compound, space group, system, functional, remark, result, experiment
PbMgIn4Te4I4, P3m1, interstitial H, "r2SCAN+rVV10, against HSE06's band edges", -, "depth of the donor charge transition level from the CBM 0.91 eV; acceptor level above the VBM 0.60 eV; deepest defect energy level (above the VBM or below the CBM, whichever is closer) 0.60 eV; formation energy of interstitial H⁺ with the Fermi level at the valence band maximum 1.08 eV", -
BaIn2GeN4, I-42m, -, HSE06, -, calculated energy gap 0.9 eV, -
LiCrSiO4, Cmcm, -, r2SCAN+U, -, bulk modulus 167 GPa, -
Y4Bi3Sb, Pm-3m, -, r2SCAN+rVV10, -, ρ 7.46 g cm⁻³; decomposition energy ΔE_d (compound minus competing phases) 3 meV/atom; cohesive energy of the solid 4.68 eV/atom; density of states at the Fermi level 0.10 per eV per atom, -
rhombohedral DyKO₂, "R3̄m, No. 166", -, HSE06, 4f moments left out, net spin moment 0.0 Bohr magnetons per atom, -
CuGa2O4, P4122, -, HSE06, -, atomic volume 10 Å³ per atom, -
AgTh2V3O12, I41/amd, -, G0W0 with the Bethe-Salpeter equation (from r2SCAN), -, calculated optical gap E_opt from G_0W_0 plus the Bethe-Salpeter equation 2.84 eV; calculated binding energy of the exciton associated with the optical gap 0.48 eV, -
orthorhombic CuNaO₂, "Cmcm, No. 63", -, r2SCAN+U+rVV10, -, net spin moment 0.0 Bohr magnetons per atom, -
monoclinic Li₂WO₆H₄, "C2/m, No. 12", -, r2SCAN+D4, -, atomic volume 8 Å³ per atom, -
orthorhombic CdSiN₂, "Pna2₁, No. 33", silver in an interstitial position, a hydrogen-like model (on r2SCAN's band mass), a hydrogen-like estimate, depth of the donor charge transition level from the CBM 0.04 eV, -
tetragonal AuPd₄Hf₉(0 0 1) surface, "P4/mmm, No. 123", -, r2SCAN, -, surface energy γ 1.6 J/m2, -
alpha-TiO, "C2/m, No. 12", compare: structure, PBEsol, -, V_PBEsol 10.44 Å³ per atom; E_form at the PBEsol level -2.646 eV/atom; maximum atomic moment m_max at the PBEsol level 0.00 μB, "volume = 10.80 Å³/atom (diffraction), formation enthalpy = -542.7 kJ/mol (monoclinic, 298 K)"
MgRu2S3, I4/mmm, -, r2SCAN, -, shear modulus G 32 GPa; Young's modulus 81 GPa, -
orthorhombic CaSrSi, "Pnma, No. 62", -, HSE06, -, calculated E_g (direct) 0.86 eV; calculated SOC-corrected band gap 0.85 eV, -
Ba2PbMoO6, Cmc21, (110) surface, r2SCAN, -, surface energy γ 0.3 J/m2, -
Pb4TeBr6, Imm2, -, G0W0 with spin-orbit coupling, -, calculated energy gap 1.9 eV, -
orthorhombic Cu₂CaO₄, "Ccce, No. 68", -, "a learned potential, on slabs that it relaxed and DFT didn't", -, "mean surface energy γ of the equilibrium morphology (slabs relaxed by ML force field, not by DFT) 0.68 J/m2; area fraction of the dominant facet family in the Wulff shape (MLIP-relaxed slabs, no DFT relaxation) 77 %; equilibrium crystal shape (ECS) flatness (slabs relaxed by ML potential, not DFT) 1.56; elongation of the equilibrium crystal shape from slabs relaxed with a machine-learned potential rather than DFT 1.55; ECS sphericity from MLFF-relaxed slabs without DFT relaxation 0.76", -
tetragonal Zn₂CuRhSb₂, "I4̄2d, No. 122", -, r2SCAN+rVV10, -, ΔH_f -0.2 eV/atom, -
monoclinic W₁₂PdMg₁₁O₄₈, "P2, No. 3", -, r2SCANh, the magnetic order is undecided, site magnetic moment (max.) 1.32 μB; magnetisation μ_0M 0.03 T, -
monoclinic ZrSc₃O₆(3 0 1̄) surface, "P2₁/m, No. 11", -, r2SCAN, -, work function φ 3.2 eV, -
hexagonal Cu₃Mg₂Ge(112̄0) surface, "P6₃/mmc, No. 194", -, r2SCAN, -, surface energy γ 1.4 J/m2, -
NbAl12, Im-3, -, r2SCAN, -, bulk modulus 82 GPa, -
orthorhombic Bi₂OS₂, "Pnma, No. 62", -, r2SCAN+D4, -, shear modulus G 14 GPa; Young's modulus 37 GPa, -
hexagonal Sn₂AuZr₆, "P6̄2m, No. 189", -, r2SCAN+rVV10, -, bulk modulus 120 GPa, -